## C6H15N3O7 (P21), at 1.5 GPa
DSH results
computed smallest direct gap: 8.597 eV

## NbAl₂ (P6₄22), on the lattice of WAl2
r²SCAN results
mean distance to the nearest neighbour: 2.641 Å
mean distance from the Nb site to its 10 nearest neighbours: 2.731 Å

## La₄Zr₃ScBi₂Sb₂ (C2)
PET-OMat-S (machine-learned potential) results
formation energy: -0.71 eV per atom

## C7H3ClN2O2 (P-1), +2.25% biaxial strain in the (001) plane, other dimensions held
HSE06+D3 results
computed band gap: 3.89 eV

## InMnGaCl6 (P312)
MS2 results
hole mass (harmonic mean over directions): 0.943 m_e
largest spin moment on one atom: 4.391 μB

## GaAlBSb₃ (Cc), P1 order with 71% unlike pairs
PBE0 results
computed band gap: 1.72 eV

## Sc₂TeN (P4/mmm)
PBEsol results
density of states within about 0.2 eV of the Fermi level: 0.362 states/eV per atom
mean Fermi velocity: 6.059 10⁵ m/s
shear modulus (Hill average): 61.97 GPa
Young's modulus (Hill average): 154.1 GPa
elastic constant C11: 191.2 GPa
elastic constant C12: 75.64 GPa

## WTa₃Se₈ (P6̄m2)
r²SCAN+D3(BJ) results
density: 8.621 g/cm³
mean distance to the nearest neighbour: 2.577 Å
lattice constant a: 3.412 Å
lattice constant c: 25.95 Å
mean distance from the Ta site to its 6 nearest neighbours: 2.585 Å
observed: W0.25Ta0.75Se2 (alloy, CdCl2 type, R-3m): density 8.79 g/cm³ (powder, X-ray density)

## SnGeSe₄ (C2/m)
revTPSS results
computed band gap: 0.00 eV

## NiAs-type chromium monosulfide, on the lattice of NbS
r²SCAN results
bulk modulus: 54 GPa

## AlSH (P1)
DD-PBE0 results
computed smallest direct gap: 4.066 eV

## Nb₃VSe₁₀ (Pm), +2% biaxial strain in the (001) plane, other dimensions held
rev-vdW-DF2 results
density of states within about 0.4 eV of the Fermi level: 0.292 states/eV per atom
energy relative to the unstrained cell: 6.769 meV/atom
mean in-plane stress, positive in tension: 2.037 GPa

## In8Al2P8BiSb (Pm)
r²SCAN results
density: 4.840 g/cm³
mean distance to the nearest neighbour: 2.526 Å
lattice constant a: 7.312 Å
lattice constant b: 4.233 Å
lattice constant c: 17.37 Å
β of the conventional cell: 98.00 °

## Ca₃Sc₂O₆ (I4/mmm)
r²SCAN results
hole mass (harmonic mean over directions): 1.251 m_e

## RbLuO₂ (R3̄m), on the lattice of RbScO2
PBEsol0 results
computed smallest direct gap: 5.953 eV

## Ag₂CuSiSe₄ (I4̄2m)
r²SCAN results
density of states within about 0.2 eV of the Fermi level: 0.658 states/eV per atom

## dimorphite (tetraarsenic trisulfide)
SevenNet-0+D3(BJ) (machine-learned potential) results
remark: doubtful: it relaxed to a cell whose proportions differ from the given one's by over 8%
volume: 24.2 Å³ per atom
observed: volume 26.08 Å³/atom (diffraction)

## Fe₄Pt₅Ni (P4/mmm), at 1.5 GPa
BEEF-vdW results
computed band gap: 0.00 eV

## CoNiInSb (Pmma), -3% biaxial strain in the (100) plane
PBEsol results
volume: 16.4 Å³ per atom

## C₁₆H₁₀ZnN₄O₂ (P1̄), +1.2% uniaxial strain along [100]
rVV10 results
energy relative to the unstrained cell: 0.029 meV/atom
uniaxial stress, positive in tension: 0.034 GPa

## FeBi₂ (I4/mcm), spins 90° spiral
PBEsol results
mean distance to the nearest neighbour: 2.889 Å

## RhIn₃ (P4₂/mnm)
r²SCAN results
formation energy: -0.38 eV per atom

## SrPd₅Ge₂ (Immm), at 12 GPa
r²SCAN results
computed band gap: 0.00 eV

## MoCr₄In (F4̄3m)
optPBE-vdW results
density of states within about 0.2 eV of the Fermi level: 0.726 states/eV per atom

## MnPt₅Ga₄ (P4/mmm)
optB86b-vdW results
magnetic moment: 0.41 μB per atom

## Cd₂Sn₂PSb₃ (C2), +1.2% biaxial strain in the (001) plane
SOGGA results
energy relative to the unstrained cell: 1.833 meV/atom
mean in-plane stress, positive in tension: 0.808 GPa

## Ta₂Co₃NiSi₄ (C222)
r²SCAN results
volume: 12.5 Å³ per atom

## C14H20MnN2S10 (P-1)
HSE06+D3(BJ) results
volume: 12.8 Å³ per atom

## Sc2MoO6 (I-42m), on the lattice of Lu2MoO6
PBEsol results
shear modulus (Hill average): 37.94 GPa
Young's modulus (Hill average): 99.75 GPa
elastic constant C11: 123.2 GPa
elastic constant C12: 89.61 GPa
elastic constant C13: 50.34 GPa

## Tl₂LiMnH₆ (P3̄m1)
LDA results
density of states within about 0.2 eV of the Fermi level: 0.324 states/eV per atom
spin polarisation near the Fermi level: -95.38 %
largest spin moment on one atom: 1.567 μB
magnetocrystalline anisotropy (positive for an easy axis): -0.007 meV/atom
magnetocrystalline anisotropy per volume (positive for an easy axis): -0.106 MJ/m³
orbital moment of the most magnetic element: 0.002 μB

## Nb₃IrNi₃Si₅ (R3m)
PBEsol results
formation energy: -0.38 eV per atom

## PtNiSi₂ (Pm), +0.8% biaxial strain in the (001) plane
SevenNet-l3i5 (machine-learned potential) results
energy relative to the unstrained cell: 0.919 meV/atom
mean in-plane stress, positive in tension: 1.353 GPa